Computed values

Formula, Space group, System, Method, Remark, Result, lab value
ScInN2, R-3m, -3.6% biaxial strain in the (0001) plane, PBEsol, -, frequency of the lowest Γ-point optical mode (negative values denote imaginary frequencies) 142.7 cm-1, -
trigonal YAl4GaN6, No. 156, -, PBEsol, -, formation energy per atom -1.24 eV atom⁻¹, -
rhombohedral Lu2SbBi, No. 166, -, MACE-MPA-0 (machine-learned potential), -, bulk modulus B_0 58 GPa, -
monoclinic Se2S, No. 5, -3% biaxial strain in the (001) plane, PBE+D3(BJ), without LO-TO splitting, highest phonon wavenumber at q = 0 (without LO–TO splitting) 296 cm-1, -
Pb2ZrHfO6, R3m, +1.6% uniaxial strain along [0001], r2SCAN, -, lattice parameter a 5.846 Å; c lattice constant 14.81 Å; crystallographic density D_x 8.868 g/cm³; average nearest-neighbor distance ⟨d_NN⟩ 2.112 Å; average transverse strain -0.371 %, -
Ba2AlTaO6, P4/mmm, -, SevenNet-0 (machine-learned potential), -, frequency of the lowest Γ-point optical mode (negative values denote imaginary frequencies) 91.95 cm-1, -
tetragonal MnFeNi2, No. 119, -, MEAM (force field), not the ground state, mean atomic volume 11.6 Å³/atom, -
rhombohedral iron palladium, No. 166, -1% biaxial strain in the (0001) plane, PBE, -, magnetic moment per atom 1.59 μB per atom, "unstrained Fe0.5Pd0.5 (alloy, Fm-3m): saturation moment per atom = 1.604 μB"